Calculated properties

Within HSE06, ZrW₂O₈ (C2/c, no. 15) is found to have an average volume per atom of 13 Å3/atom. Experiment gives ZrW2O8 (P213) a volume of 17.44 Å³/atom (diffraction). Ga₁₅AlAs₁₂P₄ (R3m, no. 160) was studied in r2SCANh, where its average volume per atom equals 22 Å3/atom. La₅AsSe₄ (I4/mmm, no. 139) was studied in r2SCAN+rVV10, where its average volume per atom equals 28 Å3/atom. Within r2SCAN, Fe₄Rh₃ (R-3m, no. 166) is found to have a ΔEf of 0.0 eV per atom. Within r2SCAN+rVV10, against HSE06's band edges, Ni_Bi in BiAsTe₃ (P2₁/m, no. 11) is found to have a donor ionization energy ΔED from the conduction band edge of 0.75 eV, an acceptor ionisation energy (EA − EV) of 0.37 eV and a min(ET − EV, EC − ET) for the deepest defect level of 0.37 eV. The (100) face of Zr₂Be₂Pb (P4/mbm, no. 127) was studied in r2SCAN, where its work function φ equals 3.4 eV. Within r2SCAN, MgMoN2 (P63/mmc) is found to have a bulk modulus B of 264 GPa. CaTiSiO₅ (C2/c, no. 15) was studied in HSE06, where its calculated Eg (direct) equals 4.78 eV. Within r2SCAN, Hf₄Mn₂In₅ (P2/m, no. 10) is found to have an average volume per atom of 21 Å3/atom. The (01-17) face of Ta₃C₂ (P-3m1, no. 164) was studied in r2SCAN, where its work function φ equals 4.0 eV. BaLu2O4 (Cmcm) was studied in HSE06, where its calculated Eg (direct) equals 4.43 eV and its calculated E_gap with SO coupling equals 4.36 eV. The (10-10) surface of Ba4HfO6 (R-3c) was studied in r2SCAN, where its surface energy γ equals 0.8 J/m².